Simulation summary

Formula  Space group  System  Functional  Remark  Result  measured
cubic magnesium peroxide  -  -  GAM  -  atomic volume 9.8 Å³/atom  -
ZrSi2CGe2  Imm2  +3% biaxial strain in the (100) plane, other dimensions held  GGA-PBEsol  -  lowest optical phonon frequency at Γ (imaginary shown as negative) 51.29 1/cm  -
IIrTe  P3m1, no. 156  -  r2SCAN+D3(BJ)  doubtful: two programs disagree under rev-vdW-DF2  effective mass of electrons 0.55 m_e  -
Al2GaN3  P6_3mc, no. 186  +1% biaxial (0001) strain at constant perpendicular cell length  GLLB-SC  -  calculated band-gap energy 4.94 eV  Al2GaN3 (alloy, P63mc): band gap 4.87 eV (film, optical transmittance and reflectance)